First-principles data

## monoclinic Hf3Pt4Si (Pm)
TPSS results
remark: doubtful: it includes the strain energy of another functional's geometry
formation energy from the elements: -0.91 eV atom⁻¹

## t-hafnium(IV) oxide
PET-MAD-S 1.6 (machine-learned potential) results
remark: without LO-TO splitting
top zone-centre optical mode: 686 cm^-1
expt.: HfO2 (P21/c): highest zone-centre phonon = 773 cm⁻¹ (Raman scattering)

## trigonal C3Nb4Ta2 (P-3m1), +0.75% axial strain in the [1-100] direction
rev-vdW-DF2 results
remark: doubtful
density of states within about 0.2 eV of the Fermi energy: 0.367 states/eV per atom

## AuGaSe2 (P3m1)
MACE-MPA-0 (machine-learned potential) results
incompressibility: 46 GPa

## MnCoNi6 (P4/mmm), +1.5% shear strain between [100] and [001]
DFT-PBE results
net magnetic moment μ: 1.14 Bohr magnetons per atom

## C14 Mn2Zr (P6_3/mmc), ferromagnetic order
DFT-PBEsol results
a: 4.859 angstrom
lattice constant c: 8.097 angstrom
volumetric mass density: 8.068 g/cm^3
average nearest-neighbor distance ⟨dNN⟩: 2.556 angstrom
expt.: Mn2Zr (MgZn2 type (C14), P63/mmc): a = 5.03, c = 8.22 Å

## monoclinic Au2CuInSn4 (P2/m), +1.5% axial strain in the [100] direction
DFT-r2SCAN results
a: 5.589 angstrom
unit-cell parameter b: 4.318 angstrom
lattice constant c: 7.916 angstrom
volumetric mass density: 9.177 g/cm^3
average nearest-neighbor distance ⟨dNN⟩: 2.762 angstrom
minimum first-shell distance around In: 2.795 angstrom

## orthorhombic TaW (Cmmm), +2% axial strain in the [010] direction
DFT-PBE results
density of states within about 0.2 eV of the Fermi energy: 0.737 states/eV per atom
mean Fermi speed: 6.484 10⁵ m/s
strain energy: 4.871 meV/atom
axial stress under uniaxial loading (tensile positive): 4.608 GPa

## rhombohedral AlAs4In3 (R3m), lattice parameters set to In3AlP4 values
TPSS results
calculated energy gap: 0.79 eV

## tetragonal Ba2NbO6Ru (P4/mmm), (001) plane strained biaxially by +1%
SevenNet-l3i5 (machine-learned potential) results
strain energy: 2.692 meV/atom
average of the two in-plane principal stresses (tension taken as positive): 3.082 GPa

## K2VSi3O9 (R3)
PBE+U results
a: 10.15 angstrom
lattice constant c: 14.97 angstrom

## monoclinic CN2Ti3 (C2/m), Immm atomic arrangement
DFT-r2SCAN results
volume: 9.7 Å^3/atom

## tetragonal AlZr (P4/mmm)
DFT-r2SCAN results
a: 3.038 angstrom
lattice constant c: 4.165 angstrom
volumetric mass density: 5.108 g/cm^3
average nearest-neighbor distance ⟨dNN⟩: 2.992 angstrom
minimum first-shell distance around Zr: 2.992 angstrom
maximum first-shell bond length around zirconium: 3.038 angstrom
expt.: AlZr (Cmcm): density = 5.022 g/cm³ (X-ray density)

## trigonal In2S2Se (P-3m1)
RPBE results
remark: doubtful: it includes the strain energy of another functional's geometry
formation energy from the elements: -0.24 eV atom⁻¹

## orthorhombic BST 50/50 (Imm2), +2.4% axial strain in the [100] direction
DFT-PBEsol results
volume: 12.5 Å^3/atom

## trigonal S3SeW2 (P3m1)
PBE+D3(BJ) results
lowest zone-center optical phonon frequency (negative if imaginary): 20.00 cm^-1

## Sr2ZrHfO6 (C2/m)
DFT-PBE results
mean Hf-site bond distance (CN = 6): 2.100 angstrom

## rock-salt lanthanum monoarsenide (Fm-3m), (001) plane strained biaxially by -3%
revPBE results
remark: doubtful
density of states within about 0.2 eV of the Fermi energy: 0.102 states/eV per atom

## perovskite GaO3Y
r2SCAN+rVV10 results
volume: 10.9 Å^3/atom

## trigonal CdHgSTe (P3m1), -0.5% axial strain in the [0001] direction
PBEsol+D3 results
lowest zone-center optical phonon frequency (negative if imaginary): 12.55 cm^-1

## CuInSe2 (P3m1), -1% biaxial strain in the (0001) plane
PET-MAD-S 1.6 (machine-learned potential) results
strain energy: 1.846 meV/atom
average of the two in-plane principal stresses (tension taken as positive): -1.227 GPa

## AlB3N4 (Imm2), at 1.5 GPa
rev-vdW-DF2 results
calculated energy gap: 2.09 eV

## orthorhombic AlB7N8 (Fmm2), pressure: 0.5 GPa
PBE+D3(BJ) results
remark: doubtful
harmonic mean of the directional hole effective masses: 1.294 mₑ

## tetragonal O4SiSn (I4_1md), (001) plane strained biaxially by -2.4%
DFT-PBEsol results
harmonic mean of the directional hole effective masses: 1.277 mₑ
strain energy: 13.88 meV/atom
average of the two in-plane principal stresses (tension taken as positive): -9.238 GPa